Calculated properties

Formula; Space group; Method; Remark; Result; observed
PaCo2Si2; I4/mmm; DFT (r2SCAN); -; "largest atomic moment 0.92 μB; magnetisation 0.19 T; size of the spin polarisation at Fermi level 21 %; lead of parallel spins over the best other order 27 meV per magnetic atom"; -
RbCuRu2O6; P-1; r2SCAN+rVV10; -; "largest atomic moment 0.62 μB; magnetisation 0.00 T; lead of parallel spins over the best other order -14 meV per magnetic atom"; -
TlMn2OF5; I222; r2SCAN+U; -; "largest atomic moment 3.15 μB; magnetisation 0.00 T; lead of parallel spins over the best other order -22 meV per magnetic atom"; -
MnThBr6; R3; DFT (r2SCAN); the magnetic order is undecided; "largest atomic moment 4.51 μB; magnetisation 0.00 T; lead of parallel spins over the best other order 0.0 meV per magnetic atom"; -
K2RhF4; I4/mmm; DFT (r2SCAN); the magnetic order is undecided; "largest atomic moment 0.57 μB; magnetisation 0.00 T"; -
TiFeCo2Al2; I4/mmm; DFT (r2SCAN); -; "largest atomic moment 0.63 μB; magnetisation 0.00 T; size of the spin polarisation at Fermi level 0.0 %; lead of parallel spins over the best other order -17 meV per magnetic atom"; -
CrTi2O5; P2/m; r2SCAN+U; -; "largest atomic moment 3.14 μB; magnetisation 0.00 T; lead of parallel spins over the best other order -137 meV per magnetic atom"; -
cesium chromium trichloride; Cmcm; r2SCAN+U+rVV10; -; "largest atomic moment 3.43 μB; magnetisation 0.00 T; lead of parallel spins over the best other order -57 meV per magnetic atom"; CsCrCl3 (phase not stated): ordered moment 3.2 μB (for Cr, neutron diffraction)
RbCr2F6; P2/m; r2SCAN+U; the magnetic order is undecided; "largest atomic moment 3.09 μB; magnetisation 0.63 T; size of the spin polarisation at Fermi level 100 %"; -
BiCuF6; P-31c; DFT (r2SCAN); -; "largest atomic moment 1.18 μB; magnetisation 0.00 T; lead of parallel spins over the best other order -35 meV per magnetic atom"; -
high-temperature Na2Ti3Cl8; -; r2SCAN+U; the magnetic order is undecided; "largest atomic moment 1.57 μB; magnetisation 0.00 T; lead of parallel spins over the best other order -16 meV per magnetic atom"; -
AuVF6; P-1; r2SCAN+U; -; "largest atomic moment 0.71 μB; magnetisation 0.00 T"; -
Fe2Co5Ga; I4/mmm; DFT-PBE; -; "largest atomic moment 2.78 μB; magnetisation 1.67 T; size of the spin polarisation at Fermi level 59 %; lead of parallel spins over the best other order 161 meV per magnetic atom"; -
ScNbGe; I4/mmm; DFT (r2SCAN); -; "largest atomic moment 0.18 μB; magnetisation 0.00 T; size of the spin polarisation at Fermi level 0.0 %; lead of parallel spins over the best other order -4 meV per magnetic atom"; -
FeGaO3; P63/mmc; r2SCAN+U; -; "largest atomic moment 3.70 μB; magnetisation 0.00 T; lead of parallel spins over the best other order -286 meV per magnetic atom"; "FeGaO3 (Pc2_1n, Pna21): ordered moment 3.9 μB (for Fe, Fe1 site); FeGaO3 (orthorhombic Pc2_1n, Pna21): saturation moment per atom 0.09 μB (ceramic, 5 K, vibrating sample magnetometry)"
CrThN2H; P42/mnm; r2SCAN+rVV10; -; "largest atomic moment 2.11 μB; magnetisation 0.00 T; size of the spin polarisation at Fermi level 0.0 %; lead of parallel spins over the best other order -108 meV per magnetic atom"; -